{"formula": "NaZnSeH", "sg": "R-3m, no. 166", "xc": "r²SCAN", "remark": "without LO-TO splitting", "highest-frequency Γ mode without LO–TO splitting [cm^-1]": 1677}
{"formula": "zinc-blende BP", "sg": "F-43m, no. 216", "case": "uniaxial strain ∥ [110]: +2%", "xc": "r²SCAN", "volumetric mass density [g/cm3]": 2.927, "average nearest-neighbor distance ⟨dNN⟩ [Å]": 1.965, "smallest first-neighbour distance of boron [Å]": 1.965, "longest center-to-vertex distance in the B coordination polyhedron [Å]": 1.984, "average transverse strain [%]": -0.215, "lab value": "unstrained BP (cubic, F-43m): density = 2.97 g/cm³"}
{"formula": "Sn3Si6C", "sg": "Imm2, no. 44", "case": "biaxial ε∥ = +3%, (001) plane", "xc": "HSE06", "mean density of states in a window of roughly ±0.2 eV centred on EF [states/eV per atom]": 0.083, "strain energy Es [meV per atom]": 16.83, "average in-plane stress (tensile positive) [GPa]": 4.071}
{"formula": "PtPdAl2", "sg": "Fm-3m, no. 225", "xc": "r²SCAN", "formation energy from the elements [eV/atom]": -0.99}
{"formula": "Pb2InO3F", "sg": "P4/nmm, no. 129", "xc": "HSE06", "calculated minimum direct energy gap [eV]": 3.194}
{"formula": "CaZrBi2", "sg": "R-3m, no. 166", "case": "uniaxial strain ∥ [1-100]: +1.2%", "xc": "PBEsol", "remark": "without LO-TO splitting", "highest-frequency Γ mode without LO–TO splitting [cm^-1]": 182}
{"formula": "KNaLiVSe4", "sg": "I-4, no. 82", "xc": "PBEsol+DMFT", "calculated Eg [eV]": 1.08}
{"formula": "Ba3OTe2", "sg": "P-3m1, no. 164", "xc": "r²SCAN", "electron effective mass [m₀]": 0.42}
{"formula": "BaAuGe3", "sg": "I4mm, no. 107", "xc": "PBEsol", "average volume per atom [Å^3/atom]": 22.1}
{"formula": "TeS2", "sg": "R-3m, no. 166", "case": "biaxial ε∥ = -1%, (0001) plane", "xc": "rVV10", "lowest zone-center optical phonon frequency (negative if imaginary) [cm^-1]": 73.31}
{"formula": "SrZn2P2", "sg": "I4/mmm, no. 139", "xc": "HSE06", "calculated Eg [eV]": 0.88, "lab value": "SrZn2P2 (P-3m1): band gap = 1.7 eV (powder, diffuse reflectance)"}
{"formula": "LiFeF6", "sg": "R-3, no. 148", "case": "+3.6% shear, axes [0001] and [11-20]", "xc": "PET-OMat-S (machine-learned potential)", "remark": "without LO-TO splitting", "highest-frequency Γ mode without LO–TO splitting [cm^-1]": 615}